Experimentally, Ag3Sb (Pmm2) has a volume of 18.93 Å³/atom (diffraction). DFT (PBEsol) gives hexagonal Ag<sub>3</sub>Sb (space group P6<sub>3</sub>/mmc) an average volume per atom of 19 Å³ per atom.